{"formula": "CrSBr (chromium thiobromide)", "sg": "Pmmn", "case": "(110)-layered antiferromagnetic order", "xc": "PBEsol", "largest local magnetic moment (spin contribution) [μ_B]": 2.618, "measured": "CrSBr (orthorhombic FeOCl-type, Pmmn): ordered moment 3.09 μB (for Cr, 1.8 K, neutron powder diffraction)"}
{"formula": "Gd2NiB10", "sg": "Pbam", "xc": "PBE+U", "largest local magnetic moment (spin contribution) [μ_B]": 6.860}
{"formula": "Pb2NiZn7O10", "sg": "P3m1", "xc": "PBE+U", "largest local magnetic moment (spin contribution) [μ_B]": 1.690}
{"formula": "Sr3Ni2Sn4O14", "sg": "C2", "xc": "r2SCAN", "largest local magnetic moment (spin contribution) [μ_B]": 1.950}